Calculated properties

According to GGA-PBE, rock-salt GeSe (space group Fm-3m) (1 GPa) has a calculated band gap of 0.00 eV. In the lab, GeSe (orthorhombic, Pnma) at ambient pressure shows a band gap of 1.16 eV.

According to GGA-PBE, GaCoFe2 (space group Fm-3m) has a calculated band gap of 0.00 eV.

At the PBE+D3 level, Al10P8SbAs (space group Pm) (constrained to the Ga10P8SbAs lattice) shows a calculated band gap of 0.39 eV.

At the r²SCAN level, Al2CoRu (space group P4/mmm) (-2.4% biaxial strain parallel to (001)) shows a calculated band gap of 0.00 eV.

At the RPBE level, SiO2 (space group Pccn) (+0.8% biaxial strain parallel to (100)) shows a calculated band gap of 5.80 eV. In experiments on unstrained SiO2 (quartz, P3121), the band gap is 9.0 eV (approximate).

According to r2SCAN+D3(BJ), Sn3NbTe8 (space group P-6m2) has a calculated band gap of 0.00 eV.

According to LDA, WCuBa2O6 (space group Fm-3m) has a calculated band gap of 0.00 eV.

According to MS2, phenacite-type Ge3N4 has a calculated band gap of 2.23 eV.

According to GW (G₀W₀@PBE), SnHf3O8 (space group P-4m2) has a calculated band gap of 4.00 eV.

According to HSE, SnZnSb2 (space group I-42d) (+1.6% strain applied along the [001] axis) has a calculated band gap of 0.38 eV. In the lab, unstrained SnZnSb2 (chalcopyrite, I-42d) shows a band gap of 0.4 eV (298 K).

According to GGA-PBE, SnGeSi14 (space group P-42m) (-4.5% strain applied along the [100] axis) has a calculated band gap of 0.00 eV.

According to r2SCANh, VTl3Se4 (space group I-43m) has a calculated band gap of 2.25 eV.

According to HSE06@PBE, Cd2SeTe (space group P-4m2) has a calculated band gap of 1.14 eV.

According to r²SCAN, SnCdO2 (space group P4mm) (constrained to the MgSnO2 lattice) has a calculated band gap of 0.66 eV.

According to HSE, cubic perovskite SnSrO3 has a calculated band gap of 3.22 eV. In experiments on SnSrO3 (Pnma), the band gap is 4.1 eV.

At the GW (G₀W₀@PBE) level, Li3SbS4 (space group P-43m) shows a calculated band gap of 4.86 eV.

According to PBEsol0, rhombohedral TiBaO3 (space group R3m) (-1.5% strain applied along the [0001] axis) has a calculated band gap of 4.66 eV. In experiments on unstrained TiBaO3 (P4mm), the band gap is 3.2 eV.

At the HSE level, CsRbAgBiCl6 (space group F-43m) shows a calculated band gap of 2.78 eV.

At the GGA-PBEsol level, Sn3SiO8 (space group R-3) (+2.4% biaxial strain parallel to (0001)) (remark: doubtful) shows a calculated band gap of 0.93 eV.

According to GW (G₀W₀@LDA), Ga2AlP3 (space group P3m1) (+2% biaxial strain in the (0001) plane, other dimensions held) has a calculated band gap of 2.11 eV.

According to GGA-PBEsol, α-Ta5Si3 (space group I4/mcm) has a calculated band gap of 0.00 eV. Experiment gives Ta5Si3 (I4/mcm) a band gap of 0 eV (metallic, no gap).

At the rSCAN level, LiLaVAs2 (space group Pmmm) (+2.4% biaxial strain in the (100) plane) shows a calculated band gap of 0.00 eV.

According to GGA-PBEsol, beta′-RuNb (-1% strain applied along the [110] axis) has a calculated band gap of 0.00 eV.

According to PBE0@PBE, Si2GeO6 (space group C222) has a calculated band gap of 7.34 eV.